First-principles data

## delafossite CuInO2 (space group R-3m)
DFT (PBEsol) results
remark: doubtful
mean lattice thermal conductivity at 300 K: 24.84 W/(m K)
lattice thermal conductivity along the c axis at 300 K: 29.22 W/(m K)
mean lattice thermal conductivity at 300 K with a single isotope of each element: 25.27 W/(m K)

## LaLi (space group P4/mmm, no. 123)
DFT (PBEsol) results
volume: 27.8 Å³ per atom

## sphalerite-type cadmium telluride, (001)-plane biaxial strain: +2.4%, cell clamped out of plane
WC results
mean electron effective mass: 0.04 electron masses
measured: unstrained CdTe (F-43m): electron mass 0.11 m_e (density-of-states)

## ordered AlP0.75As0.25 (space group R3m, no. 160)
DFT (PBEsol) results
lowest optical phonon at the zone centre (negative if imaginary): 67.28 cm⁻¹
mean lattice thermal conductivity at 300 K: 44.22 W/(m K)
lattice thermal conductivity across the c axis at 300 K: 52.81 W/(m K)
mean lattice thermal conductivity at 300 K with a single isotope of each element: 44.22 W/(m K)

## cristobalite-type boron phosphate (space group I-4, no. 82), under biaxial strain of -1.5% in the (100) plane
optB88-vdW results
energy relative to the unstrained cell: 3.387 meV/atom
mean in-plane stress, positive in tension: -3.579 GPa

## ordered Si0.5Ge0.5 (space group P-3m1, no. 164)
PBE+D2 results
volume: 21.0 Å³ per atom

## KLaO2 (space group R-3m, no. 166)
PET-OMAD-S (machine-learned potential) results
volume: 18.0 Å³ per atom
measured: volume 18.49 Å³/atom (diffraction)

## ScAlN2 (space group P3m1), +1.2% biaxial strain in the (0001) plane
DFT (LDA) results
volume: 11.9 Å³ per atom